B3PW91 run on ordered Al0.25In0.75O (Amm2) finished: volume = 16.8 Å³/atom
HSE06 run on Hf2La2O5Se2(101) surface (I4/mmm), 12.0 Å slab finished: calculated band gap = 2.62 eV
rigid-ion Morse (force field) run on CaO3Sn (Cmcm) finished: volume = 12.2 Å³/atom; vs experiment: CaO3Sn (Pm-3m): volume = 10.97 Å³/atom (diffraction)
HISS run on AlNaSe2(100) surface (I4/mcm), 3.8 Å slab finished: ionization energy = 6.88 eV
PBEsol run on CaNiRuSi2 (I-4m2), Zr substitutional on Ca, site fraction 1/5 finished: substitution energy = -0.28 eV
GAM run on Heusler MnCo2Si (Fm-3m) finished: density of states within about 0.4 eV of the Fermi level = 0.419 states/eV per atom, spin polarisation near the Fermi level = 42.35 %, largest spin moment on one atom = 3.182 μB; vs experiment: ordered moment = 3.57 μB (Heusler, for Mn)
optPBE-vdW run on Ba4In2O (P21/m) finished: density of states within about 0.4 eV of the Fermi level = 0.813 states/eV per atom
r2SCAN run on GeLaPd2Sb (Cmme) finished: lattice constant a = 6.362 Å, lattice constant b = 6.370 Å, lattice constant c = 10.41 Å
HSE06@PBE run on Cd4SSe2Te (Cm) finished: calculated band gap = 1.06 eV
HSE06 run on As2Sc3Te (P63/mmc), neutral antisite Te on the Sc sublattice (next to 3 As and 3 Te), 48-atom cell, chemical potentials of the pure elements (remark: doubtful: it includes the strain energy of another functional's geometry) finished: formation energy = 5.13 eV
r2SCAN run on InPbSn2Ti8 (Imm2) finished: mean distance from In to its 11 nearest neighbours = 2.938 Å
WC run on GeSiSn (P-3m1), neutral vacant Ge site, 24-atom cell, chemical potentials of the pure elements (remark: doubtful: it includes the strain energy of another functional's geometry) finished: formation energy = -0.31 eV